DFT (PBEsol) run on Sr2SnTiO6 in I4/m finished: lowest optical-branch frequency at the BZ center (negative for an imaginary mode) = -39.08 cm⁻¹, mean high-frequency relative permittivity = 4.991, long-wavelength index of refraction (isotropic average) = 2.234, birefringence Δn (ne − no) = 0.019
DFT (PBE) run on TiSi₂O₆ in C222, no. 21, -2.4% biaxial strain in the (100) plane finished: electron effective mass = 2.64 m_0
DFT (PBE) run on alpha-GaPO₄ in P3₁21, no. 152, +2% biaxial strain in the (0001) plane finished: volume = 14.0 A^3/atom [experiment: unstrained GaPO4 (P3121): volume 12.60 Å³/atom (173 K, diffraction)]
SCAN run on ordered Ga₀.₅Al₀.₅Sb in C2/m, no. 12, +2% biaxial strain in the (001) plane (remark: doubtful: the k-mesh, or the interpolation on it, may be too coarse) finished: density of states within about 0.2 eV of the Fermi energy = 0.361 states/eV per atom, average band velocity magnitude at EF = 9.443 10⁵ m/s